[DFT-r2SCAN] LiAlO₂ (space group No. 129): cell volume per atom = 10.2 Å³ per atom; vs experiment: LiAlO2 (P41212): volume 10.43 Å³/atom (345 K, diffraction)
[r²SCAN+rVV10] BaH₂ (space group No. 62): cell volume per atom = 18.1 Å³ per atom; vs experiment: volume 18.54 Å³/atom (diffraction)
[r²SCAN+rVV10] YReC (space group No. 131): cell volume per atom = 16.7 Å³ per atom
[DFT-r2SCAN] Li₂Ti₃ReSi₃ (space group No. 38): cell volume per atom = 14.4 Å³ per atom
[DFT-r2SCAN] K₄GeSi₂Te₆ (space group No. 5): cell volume per atom = 35.0 Å³ per atom
[r²SCAN+rVV10] Tl₄ZnCl₆ (space group No. 167): cell volume per atom = 28.1 Å³ per atom
[r²SCAN+rVV10] YAgSb₂ (space group No. 129): cell volume per atom = 24.2 Å³ per atom
[r²SCAN+rVV10] Rb₂PtI₄ (space group No. 123): cell volume per atom = 43.9 Å³ per atom
[DFT-r2SCAN] NaRa2Pt2 (space group R-3m): cell volume per atom = 38.8 Å³ per atom
[r²SCAN+U] rutile-type FeF₂: cell volume per atom = 12.2 Å³ per atom; vs experiment: volume 12.16 Å³/atom (diffraction)
[DFT-r2SCAN] Re₃BeAlSi₄ (space group No. 8): cell volume per atom = 12.7 Å³ per atom
[DFT-r2SCAN] RbLi3F4 (space group P-62c): cell volume per atom = 14.5 Å³ per atom
[DFT-r2SCAN] Pt3CuAl8 (space group P4/mmm): cell volume per atom = 16.8 Å³ per atom
[r²SCAN+D4] PtTa2Se6 (space group C2/m): cell volume per atom = 22.6 Å³ per atom
[DFT-r2SCAN] LaAg5 (space group F-43m): cell volume per atom = 20.5 Å³ per atom
[DFT-r2SCAN] beta-MoB2 (space group R-3m): cell volume per atom = 9.2 Å³ per atom; vs experiment: MoB2 (P6/mmm): volume 8.36 Å³/atom (diffraction)
[rev-vdW-DF2] ThNBr (space group No. 129): cell volume per atom = 21.1 Å³ per atom
[DFT-r2SCAN] Na6Mg2Bi3Sb4 (space group P4/nmm): cell volume per atom = 27.9 Å³ per atom
[DFT-r2SCAN] Th₂RhAu (space group No. 38): cell volume per atom = 25.0 Å³ per atom
[HSE06+D3] YCu₂ScTe₄ (space group No. 156): cell volume per atom = 25.8 Å³ per atom
[r²SCAN+rVV10] Sr₂PtBi (space group No. 139): cell volume per atom = 29.2 Å³ per atom
[DFT-r2SCAN] NaNbO₂(OH)₂ (space group No. 7): cell volume per atom = 10.3 Å³ per atom
[DFT-r2SCAN] NaAgBi (space group No. 194): cell volume per atom = 24.3 Å³ per atom
[r²SCAN+rVV10] zinc-blende Ge₀.₅Si₀.₅: cell volume per atom = 21.2 Å³ per atom